First-principles data

indium(III) oxide [C2/m, No. 12], -1.5% uniaxial strain along [100] by r2SCAN -> calculated smallest direct gap 1.331 eV; vs observed: unstrained In2O3 (cubic, Ia-3): band gap = 2.8 eV
MgZn2O3 [I4/mmm, No. 139], +2.25% biaxial strain in the (001) plane, other dimensions held by HSE06 -> calculated smallest direct gap 4.034 eV; vs observed: MgZn2O3 (alloy, P63mc): band gap = 3.99 eV (film, optical transmission)
K6O2S [P-31m] by DD-r²SCANH+SOC -> calculated smallest direct gap 3.394 eV
Ba2AlTaO6 [Fm-3m], +1.5% uniaxial strain along [001] by HSE06 -> calculated smallest direct gap 4.713 eV
cubic barium fluoride [Fm-3m, No. 225], started as C2/m by MS2 -> calculated smallest direct gap 7.241 eV; vs observed: smallest direct gap = 11.0 eV (far-UV reflectance)
In2Ga2P3Sb [Cmm2] by HISS+SOC -> calculated smallest direct gap 0.937 eV
Li2SnGeS4 [I-42m] by HSE06 -> calculated smallest direct gap 2.510 eV
Mg3SSeTe [Imm2, No. 44] by r²SCAN0 -> calculated smallest direct gap 3.941 eV